First-principles data

r²SCAN+D3(BJ) run on MoW3S8 (Imm2), -0.5% uniaxial strain along [100] finished: cell length a = 3.153 Å, unit-cell parameter b = 24.76 Å, unit-cell parameter c = 5.496 Å, density = 6.995 g/cm3, average nearest-neighbour interatomic distance = 2.401 Å, min. W–1NN distance = 2.398 Å
HSEsol run on hexagonal Co4NiCu (P-6) finished: theoretical bandgap = 0.00 eV
BEEF-vdW run on rhombohedral Pt2PdNi4 (R3m), without spin polarization finished: DOS within ~0.4 eV of EF = 2.091 states/eV per atom
r2SCAN run on Y2Re2CSi2 (C2/m), at 12 GPa finished: largest Si–ligand distance in the first coordination shell = 2.443 Å, relative change in volume ΔV/V0 = -6.657 %
r2SCAN run on CuZnO2 (P3m1), -1% uniaxial strain along [1-100] finished: average lateral strain = 0.396 %
HSE06 run on Sc2Ni2Ge3 (Cmcm) (remark: doubtful: it includes the strain energy of another functional's geometry) finished: E_f = -0.74 eV atom⁻¹
HSE06 run on SnTiO3 (I4/m) finished: theoretical minimum direct energy gap = 2.237 eV
PBEsol run on rhombohedral AuCd5Ga4 (R-3m) finished: V/N = 19.4 Å³ per atom
MACE-MPA-0 (machine-learned potential) run on monoclinic Ti2P2O9 (P2_1/c), +1.6% [010] uniaxial strain finished: V/N = 16.4 Å³ per atom; vs observed: unstrained Ti2P2O9 (P-1): volume 14.88 Å³/atom (diffraction)
SevenNet-0 (machine-learned potential) run on CoCu4In (F-43m), +1.6% biaxial strain in the (001) plane, other dimensions held finished: E_strain = 5.457 meV per atom, avg. in-plane stress (+ = tension) = 3.865 GPa
CHGNet 0.3.0 (machine-learned potential) run on monoclinic lead manganese tungstate (P2_1/c) (remark: not the ground state) finished: modulus of rigidity (Hill average) = 29.33 GPa, modulus of elasticity (Hill average) = 80.48 GPa, maximum zone-centre vibrational frequency of the computational cell = 712.5 cm-1, Poisson's ratio νH in the Hill approximation = 0.372, longitudinal wave velocity of the polycrystalline aggregate = 4.000 km/s, polycrystalline transverse sound velocity = 1.806 km/s
r2SCAN run on beta′-molybdenum trioxide (P2_1/c), under 1.5 GPa finished: CBM effective mass = 0.60 mₑ